Simulation summary

Calculations on cubic BaF$_2$ (Fm$\bar{3}$m) with r2SCAN+rVV10 yield a cell volume per atom of 19.4 Å³ per atom. Experimentally, it has a volume of 19.86 Å³/atom (diffraction).
With GGA-PBE, we obtain for PtCuAl2 (P2/m) a cell volume per atom of 14.4 Å³ per atom.
Calculations on MoTa$_2$C$_3$ (P$\bar{3}$m1) with PET-OMat-S (machine-learned potential) yield a cell volume per atom of 11.0 Å³ per atom.
With LAK, we obtain for α-quartz SiO$_2$ (at 2 gigapascals) a cell volume per atom of 12.0 Å³ per atom. Experimentally, SiO2 (P3221) at ambient pressure has a volume of 12.57 Å³/atom (diffraction).
Calculations on BaCd$_3$O$_4$ (Pm$\bar{3}$m) with DFT-LDA yield a cell volume per atom of 14.7 Å³ per atom.
With GGA-PBEsol, we obtain for NaNbSe2 (P63/mmc) a cell volume per atom of 20.0 Å³ per atom. As measured, it has a volume of 20.10 Å³/atom (diffraction).
Calculations on InI (Cmcm) with GGA-PBE yield a cell volume per atom of 38.2 Å³ per atom. As measured, it has a volume of 37.20 Å³/atom (diffraction).
Calculations on hexagonal close-packed Ti (at 4.5 gigapascals) with optB88-vdW yield a cell volume per atom of 16.4 Å³ per atom. In experiments on Ti (P63/mmc) at ambient pressure, the volume is 17.64 Å³/atom (diffraction).
With PBEsol+D3, we obtain for InAl2P2As (I-4m2) (+1.5% biaxial strain in the (001) plane) a cell volume per atom of 23.1 Å³ per atom.
Calculations on YLu$_3$Pt$_4$Sb$_4$ (P$\bar{4}$3m) with GGA-PBEsol yield a cell volume per atom of 22.6 Å³ per atom.
Calculations on Hf$_2$Ge (I4/mcm) (-1.2% (001) biaxial strain) with r2SCAN meta-GGA yield a cell volume per atom of 18.9 Å³ per atom.
With TPSS, we obtain for Cu$_2$O (Pn$\bar{3}$m) (at 16 gigapascals) a cell volume per atom of 11.8 Å³ per atom. When Cu2O (Pn-3m) at ambient pressure is measured, the volume is 12.96 Å³/atom (diffraction).